{"formula": "tetragonal Nb2TaP3", "sg": "I4/mmm", "xc": "PET-OMAD-S (machine-learned potential)", "remark": "without LO-TO splitting", "highest zone-center phonon frequency [cm⁻¹]": 404}
{"formula": "C15 Laves phase Pd2Ba", "xc": "PET-OMat-S (machine-learned potential)", "remark": "without LO-TO splitting", "highest zone-center phonon frequency [cm⁻¹]": 166}
{"formula": "WAlN2", "sg": "P3m1", "xc": "PET-OMAD-S (machine-learned potential)", "remark": "without LO-TO splitting", "highest zone-center phonon frequency [cm⁻¹]": 844}
{"formula": "orthorhombic TiZrBa2S6", "sg": "Pmm2", "xc": "SevenNet-l3i5 (machine-learned potential)", "remark": "without LO-TO splitting", "highest zone-center phonon frequency [cm⁻¹]": 397}
{"formula": "SrWO3", "sg": "Pm-3m", "case": "on the lattice of BaWO3", "xc": "PET-OMAD-S (machine-learned potential)", "remark": "without LO-TO splitting", "highest zone-center phonon frequency [cm⁻¹]": 592}
{"formula": "YAl2", "sg": "Fd-3m", "xc": "r²SCAN", "remark": "without LO-TO splitting", "highest zone-center phonon frequency [cm⁻¹]": 391}
{"formula": "AgGaSSe", "sg": "P-6m2", "xc": "PBE+D3(BJ)", "remark": "without LO-TO splitting", "highest zone-center phonon frequency [cm⁻¹]": 333}
{"formula": "ordered W0.5Mo0.5Te2", "case": "two-dimensional (2D) nanosheet", "xc": "PET-MAD-S 1.6 (machine-learned potential)", "remark": "without LO-TO splitting", "highest zone-center phonon frequency [cm⁻¹]": 273}
{"formula": "rhombohedral AuNa3O2", "sg": "R-3c", "xc": "MACE-MPA-0+D3(BJ) (machine-learned potential)", "remark": "without LO-TO splitting", "highest zone-center phonon frequency [cm⁻¹]": 551}
{"formula": "NaLiB2F8", "sg": "Amm2", "xc": "GGA-PBEsol", "remark": "without LO-TO splitting", "highest zone-center phonon frequency [cm⁻¹]": 1072}
{"formula": "LiSbO2", "sg": "P4mm", "xc": "PBE+D3(BJ)", "remark": "without LO-TO splitting", "highest zone-center phonon frequency [cm⁻¹]": 530}
{"formula": "C", "sg": "Fd-3m", "xc": "GFN1-xTB (tight binding)", "remark": "without LO-TO splitting", "highest zone-center phonon frequency [cm⁻¹]": 1320, "experiment": "highest zone-centre phonon 1332.3 cm⁻¹ (diamond, triply degenerate, only first-order mode, Raman)"}
{"formula": "rhombohedral WNb2Zr2C5", "sg": "R-3m", "xc": "PET-OMat-S (machine-learned potential)", "remark": "without LO-TO splitting", "highest zone-center phonon frequency [cm⁻¹]": 640}
{"formula": "orthorhombic ZrPb2GeO6", "sg": "Amm2", "case": "biaxially strained by -1.2% in the (100) plane", "xc": "GGA-PBEsol", "remark": "without LO-TO splitting", "highest zone-center phonon frequency [cm⁻¹]": 731}
{"formula": "tetragonal ZrNbBa2O6", "sg": "P4/mmm", "xc": "MACE-MPA-0 (machine-learned potential)", "remark": "without LO-TO splitting", "highest zone-center phonon frequency [cm⁻¹]": 586}
{"formula": "orthorhombic InAuMg2", "sg": "Pmm2", "xc": "GGA-PBE", "remark": "without LO-TO splitting", "highest zone-center phonon frequency [cm⁻¹]": 251}
{"formula": "cubic Cd3Zr", "sg": "Pm-3m", "xc": "AM05", "remark": "without LO-TO splitting", "highest zone-center phonon frequency [cm⁻¹]": 185}
{"formula": "hexagonal MnAgO2", "sg": "P63/mmc", "xc": "GGA-PBE", "remark": "without LO-TO splitting", "highest zone-center phonon frequency [cm⁻¹]": 527}
{"formula": "cinnabar-type HgTe", "case": "at p = 2 GPa", "xc": "PW91", "remark": "without LO-TO splitting", "highest zone-center phonon frequency [cm⁻¹]": 158, "experiment": "HgTe (zinc blende, F-43m): highest zone-centre phonon 116 cm⁻¹ (film, 1.5 K, resonant Raman scattering)"}
{"formula": "tetragonal Pd2BaSb2", "sg": "P4/mmm", "xc": "vdW-DF-C09", "remark": "without LO-TO splitting", "highest zone-center phonon frequency [cm⁻¹]": 191}
{"formula": "monoclinic PtNbS4", "sg": "P2/m", "xc": "PBE+D3(BJ)", "remark": "without LO-TO splitting", "highest zone-center phonon frequency [cm⁻¹]": 336}
{"formula": "berndtite (SnS2)", "sg": "P-3m1", "case": "biaxially strained by +2% in the (0001) plane", "xc": "PET-OMAD-S+D3(BJ) (machine-learned potential)", "remark": "without LO-TO splitting", "highest zone-center phonon frequency [cm⁻¹]": 319, "experiment": "unstrained SnS2 (P-3m1): highest zone-centre phonon 339 cm⁻¹ (single crystal, room-temperature far-infrared reflectivity)"}
{"formula": "HgZnTe2", "sg": "P63mc", "xc": "Stillinger-Weber (force field)", "remark": "without LO-TO splitting", "highest zone-center phonon frequency [cm⁻¹]": 266}
{"formula": "orthorhombic PbSrPI", "sg": "Pmm2", "xc": "GGA-PBE", "remark": "without LO-TO splitting", "highest zone-center phonon frequency [cm⁻¹]": 259}
{"formula": "hexagonal Al2NbCs3Ge3", "sg": "P-62m", "xc": "PET-OMat-S (machine-learned potential)", "remark": "without LO-TO splitting", "highest zone-center phonon frequency [cm⁻¹]": 302}
{"formula": "Ge2Si3", "sg": "R-3m", "xc": "PET-OMat-S (machine-learned potential)", "remark": "without LO-TO splitting", "highest zone-center phonon frequency [cm⁻¹]": 479}
{"formula": "tetragonal Al2CoRh", "sg": "P4/mmm", "xc": "r²SCAN", "remark": "without LO-TO splitting", "highest zone-center phonon frequency [cm⁻¹]": 433}
{"formula": "orthorhombic AlGaPSb", "sg": "Pmm2", "case": "at the lattice parameters of GaAlAsSb", "xc": "optB88-vdW", "remark": "without LO-TO splitting", "highest zone-center phonon frequency [cm⁻¹]": 342}
{"formula": "rhombohedral MgHgC2O6", "sg": "R-3", "xc": "MACE-MPA-0 (machine-learned potential)", "remark": "without LO-TO splitting", "highest zone-center phonon frequency [cm⁻¹]": 1356}
{"formula": "TlKAs2F12", "sg": "P-1", "xc": "GGA-PBEsol", "remark": "without LO-TO splitting", "highest zone-center phonon frequency [cm⁻¹]": 702}
{"formula": "orthorhombic AlGa2N3", "sg": "Imm2", "xc": "r²SCAN", "remark": "without LO-TO splitting", "highest zone-center phonon frequency [cm⁻¹]": 714}
{"formula": "hexagonal TiSiO4", "sg": "P-6m2", "xc": "DFT-LDA", "remark": "without LO-TO splitting", "highest zone-center phonon frequency [cm⁻¹]": 1205}